Simulation summary

r²SCAN predicts that LaMg2P2 (P-3m1) has a net magnetization of 0.00 Bohr magnetons per atom.
r2SCAN+rVV10 predicts that LaBi2O4I (P4/mmm) has a rigidity modulus of 39 GPa and an E of 98 GPa.
HSE gives Pb15RhS32 (P1) a crystal density of 6.13 g/cm3 and a decomposition energy (negative if stable) of 86 meV atom⁻¹.
HSE gives GaAsO4 (#63) a net magnetization of 0.00 Bohr magnetons per atom.
r²SCAN predicts that Cs3Y15Sn4Se14 (P-1) has a γ (most stable face and termination) of 0.26 J/m^2.
r²SCAN gives Fe2VAl (#164) a net magnetization of 0.00 Bohr magnetons per atom.
r²SCAN predicts that the (102) Mg4Po3Se surface (#121) has a valence band maximum below the vacuum level of 5.70 eV.
HSE predicts that Bi8Ge6O23(O2) (#1) has a calculated lowest direct bandgap of 4.62 eV, a calculated band gap with SOC of 4.19 eV, a crystal density of 6.81 g/cm3 and a decomposition energy (negative if stable) of 43 meV atom⁻¹.
r²SCAN predicts that brannerite-type ZnV2O6 has a calculated bandgap of 2.59 eV. In experiments on ZnV2O6 (C2/m), the band gap is 2.09 eV (powder, diffuse reflectance).
r²SCAN gives CsHf2Zr2N5 (#166) a formation energy of -1.65 eV atom⁻¹.
HSE gives GeS2 (#199) a calculated bandgap of 3.73 eV. As measured, GeS2 (phase not stated) has a band gap of 3.4 eV.
r2SCAN+rVV10 gives Y2CI2 (#165) a formation energy of -1.20 eV atom⁻¹.
r²SCAN predicts that the (113) Hf4ZnGa11 surface (#99) has an E_surf of 1.28 J/m^2.
HSE predicts that AgAu2Sc3O6 (#63) has a net magnetization of 0.00 Bohr magnetons per atom.
GGA-PBEsol predicts that CoNb2O3 (#123) has a rigidity modulus of 118 GPa and an E of 305 GPa.
r²SCAN predicts that Ti2V2SnC3 (#194) (remark: the magnetic order is undecided) has a net magnetization of 0.18 Bohr magnetons per atom.
r2SCAN+U+rVV10 gives CoSeO3·H2O (#14) a net magnetization of 0.00 Bohr magnetons per atom.
r2SCAN+rVV10 predicts that MgHfN2 (#141) has an average volume per atom of 11.1 Å³ per atom.
r²SCAN gives KPt4Ge12 (#204) a bulk modulus B_0 of 106 GPa.
r²SCAN gives a neutral N vacancy (VN) in Ti3B8O6N8 (#147) a total magnetic moment difference (cell with one vacancy minus perfect cell) of 0.98 μB.
r²SCAN gives alpha-LiAlO2 (R-3m) a crystal density of 3.43 g/cm3, a decomposition energy (negative if stable) of -86 meV atom⁻¹ and a cohesive energy of 5.68 eV atom⁻¹. In the lab, LiAlO2 (R-3m) shows a density of 3.4 g/cm³ (α, theoretical density).
r²SCAN predicts that Sc2WB3 (#63) has a rigidity modulus of 150 GPa and an E of 355 GPa.
r²SCAN predicts that Hf5N4 (#87) has a rigidity modulus of 129 GPa and an E of 329 GPa.
r²SCAN predicts that the (001) TiAl3 surface (#139) has an E_surf of 1.76 J/m^2.